We ran r²SCAN0 on orthorhombic PdS2 (on the r2SCAN structure) and found that its theoretical least direct gap is 2.81 eV.
When pyrite-type OsTe2 is calculated with SCAN, the volume is 22 Å³ per atom. When it is measured, the volume is 21.81 Å³/atom (diffraction).
We ran r²SCANh on AlVTe2O8 (P21/c) (on the r2SCAN+rVV10 structure) and found that its theoretical band gap is 3.7 eV. In experiments on it, the band gap is 2.9 eV (UV-vis diffuse reflectance).
We ran HSE06+D3 on ReB4 (P63/mmc) and found that its formation energy is -0.2 eV per atom.
We ran vdW-DF-cx on rutile MnF2 (P42/mnm) (remark: without LO-TO splitting) and found that its highest zone-center phonon frequency is 451 cm⁻¹. As measured, it has a highest zone-centre phonon of 476 cm⁻¹ (polarized Raman scattering at room temperature).
We ran DFT (r2SCAN) on cubic TlMnCl3 and found that its volume is 25 Å³ per atom.
We ran HSE06, corrected for spin-orbit coupling on Cs2Hg3S4 (Ibam) and found that its theoretical band gap is 2.8 eV. In the lab, it shows a band gap of 2.81 eV (direct).
When L12 ScRh3 is calculated with rev-vdW-DF2, the lattice constant a is 3.899 Å. As measured, it has a = 3.898 Å (ordered Cu3Au type).
When A15 Mo3Al (Pm-3n) is calculated with BEEF-vdW, the formation energy is -0.2 eV per atom.
We ran DFT (r2SCAN) on Ba3V2O8 (R-3m) and found that its volume is 16 Å³ per atom. Experimentally, it has a volume of 15.88 Å³/atom (diffraction).
We ran AM05 on hcp Tc (P63/mmc) and found that its longitudinal speed of sound is 6.74 km/s, its transverse speed of sound is 3.60 km/s and its Debye temperature is 497 K. In experiments on it, the longitudinal speed of sound is 6220 m/s (hcp, polycrystal, 298 K), the transverse speed of sound is 3270 m/s (hcp, polycrystal, 298 K) and the Debye temperature is 411 K (A3).
When alpha-SnSe (Pnma) (on the r2SCAN+rVV10 structure) is calculated with G₀W₀@PBE, the theoretical band gap is 1.1 eV. In the lab, it shows a band gap of 0.88 eV (polycrystal, 95% dense, UV-Vis-NIR reflectance).
We ran DFT (PBE) on spinel CdCr2O4 (Fd-3m) and found that its spin moment of Cr is 2.38 μB.
We ran DFT-LDA on C15 LuFe2 (Fd-3m) and found that its formation energy is -0.1 eV per atom.
We ran LAK on Ba5(BO3)3F (Pnma) (on the r2SCAN structure) and found that its theoretical band gap is 4.5 eV. When Ba5(BO3)3F (Pnma) is measured, the optical gap is 5.42 eV (orthorhombic, Sr5(BO3)3F type, single crystal, 80 K, optical absorption).
We ran r²SCAN+D4 on B1 KBr and found that its elastic constant C33 is 41.0 GPa, its elastic constant C44 is 5.3 GPa and its elastic constant C66 is 5.3 GPa. As measured, it has a C44 of 5.07 GPa (NaCl structure, single crystal, 298 K, adiabatic, ultrasonic).
When Hg2SO4 (P2/c) is calculated with PET-OMATPES (a learned potential that was trained on r²SCAN), at its own relaxed structure and not DFT's, the volume is 17 Å³ per atom. Measurements on it find a volume of 16.61 Å³/atom (diffraction).
We ran AM05 on minium (Pb3O4) and found that its lattice constant a is 8.925 Å and its lattice constant c is 6.692 Å. Experimentally, Pb3O4 (P42/mbc) has a = 8.87, c = 6.58 Å (PbPb2O4 type).
When B2 YIr (Pm-3m) is calculated with hybrid DFT (HSE06), the volume is 20 Å³ per atom. In experiments on it, the volume is 19.65 Å³/atom (diffraction).
We ran HSE06+D3 on CaGeO3 perovskite (Pnma) and found that its theoretical band gap is 4.2 eV.
We ran DFT (PBE) on CsMnBr3 (P63/mmc) and found that its volume is 35 Å³ per atom. Experiment gives it a volume of 32.76 Å³/atom (diffraction).
When zinc-blende BP is calculated with hybrid DFT (HSE06), the electronic permittivity is 8.35. In the lab, it shows an electronic permittivity of 8.2 (zinc-blende).
We ran SCAN on CrAs (Pnma) and found that its formation energy is -0.4 eV per atom.
When rhombohedral InSe is calculated with revPBE (remark: it relaxed far from the starting structure), the formation energy is -0.5 eV per atom. Experiment gives it a formation enthalpy of -118 kJ/mol (rhombohedral, 298 K).
We ran optB88-vdW on α-TiAu and found that its formation energy is -0.5 eV per atom.
We ran vdW-DF-cx on HfGeO4 (I41/a) and found that its lattice constant a is 4.858 Å and its lattice constant c is 10.488 Å. Experiment gives HfGeO4 (I41/a) a = 4.862, c = 10.497 Å.
We ran r²SCAN+D3 on braunite (Mn7SiO12) (remark: D3 may have made this false) and found that its net magnetic moment is 1.4 μB per atom.
When wurtzite AlN is calculated with HSE06+D3, the theoretical band gap is 5.8 eV. As measured, it has a band gap of 6.28 eV (wurtzite, 300 K).
When MnWO4 (P2/c) (on the r2SCAN+U structure) is calculated with LC-ωPBE, the theoretical band gap is 8.6 eV.
When orthorhombic Co2Si is calculated with revTPSS, the volume is 10 Å³ per atom. In experiments on Co2Si (Pnma), the volume is 10.89 Å³/atom (diffraction).
We ran RPBE on rock-salt EuSe (Fm-3m) and found that its elastic constant C33 is 93.9 GPa, its elastic constant C44 is 21.8 GPa and its elastic constant C66 is 21.8 GPa. As measured, it has a C44 of 22.8 GPa (cubic, 77 K).
When cubic perovskite BaZrO3 is calculated with RPBE (remark: without LO-TO splitting), the highest zone-center phonon frequency is 447 cm⁻¹. Experimentally, it has a highest zone-centre phonon of 516 cm⁻¹ (cubic perovskite, single crystal, infrared reflectivity with Kramers-Kronig analysis).